Calculated properties

Q: What does DFT-PBEsol give for Hf3Ta3BC5 (space group Cm, #8)?
A: The formation energy is -0.8 eV/atom.

Q: What does SevenNet-0 (machine-learned potential) give for Al5InSbAs4P (space group Cm, #8)?
A: The longitudinal speed of sound in a polycrystal is 5.006 km/s, the transverse speed of sound in a polycrystal is 2.604 km/s and the elastic Debye temperature is 297.4 K.

Q: What does PET-OMat-S (machine-learned potential) give for Mo4S5Se3 (space group Pm, #6) (remark: doubtful: it includes the strain energy of another functional's geometry)?
A: The formation energy is -0.8 eV/atom.

Q: What does DFT-r2SCAN give for spinel GeFe2O4?
A: The density of states within about 0.4 eV of the Fermi level is 0.381 states/eV per atom, the spin polarisation near the Fermi level is -98.49 % and the largest spin moment on one atom is 3.631 μB.
In experiments on it, the ordered moment is 3 μB (for Fe, give or take 0.1, in a non-coplanar order with six propagation vectors, by neutron diffraction, on a single crystal).

Q: What does DFT-PBE give for the (010) facet of scandium selenide Sc2Se3 (space group Pnma, #62) (7.6 Å thick layer)?
A: The ionization energy is 6.1 eV.

Task: estimate the DFT-PBE result for the (10-10) surface of CoZn (space group P6/mmm) (7.1 Å film).
Answer: calculated band gap 0.0 eV

Q: What does DFT-HSE06 give for CdMgSTe (space group P3m1)?
A: The calculated band gap is 1.5 eV.

Q: What does DFT-PBE give for Y substituting for Zr (site 1 of 2) in Zr2GeSiO8 (space group I-4) (1 in 4)?
A: The substitution energy is 1.9 eV.

Q: What does DFT-PBE give for rock salt MgO (remark: doubtful: it includes the strain energy of another functional's geometry)?
A: The formation energy is -2.7 eV/atom.
In experiments on it, the formation enthalpy is -143.84 kcal/mol (fcc, 298 K).

Q: What does DFT-PBE give for the indium gallium nitride InGa5N6 (space group P31m, #157) (remark: doubtful: it includes the strain energy of another functional's geometry)?
A: The energy of mixing from InN and GaN in the P63mc structure is 12.92 meV/atom.

Q: What does PBE+D3(BJ) give for a 2D sheet of 4H-SnS2 (space group P6_3mc, #186) (thickness of 3 layers)?
A: The calculated smallest direct gap is 1.581 eV.
Measurements on bulk SnS2 (CdI2 type, P-3m1) find a smallest direct gap of 2.88 eV (single crystal, forbidden direct transitions, optical absorption).

Q: What does DFT-PBE give for the V_{Fe} (q = 0) defect in ruthenium iron sulfide RuFeS4 (space group P2/m, #10) (biaxially strained by +1.5% in the (010) plane (ordered-cell indices), supercell of 24 atoms, chemical potentials of the pure elements) (remark: doubtful: it includes the strain energy of another functional's geometry)?
A: The formation energy is 2.8 eV.

Task: estimate the DFT-PBE result for hcp Ag (space group P6_3/mmc, #194).
Answer: density of states within about 0.2 eV of the Fermi level 0.285 states/eV per atom and mean Fermi velocity 13.17 10⁵ m/s

Q: What does DFT-PBE give for TiSiC2 (space group P6_3mc, #186) (remark: doubtful: it includes the strain energy of another functional's geometry)?
A: The formation energy is -0.1 eV/atom.

Task: estimate the DFT-PBE result for a neutral Ti-on-Mo antisite in TiMoC (space group P3m1) (27-atom cell, from the pure elements).
Answer: formation energy -0.6 eV

Task: estimate the revPBE+D3(BJ) result for the (10-11) surface of CaZn2As2 (space group P-3m1) (9.7 Å film).
Answer: electron affinity 3.4 eV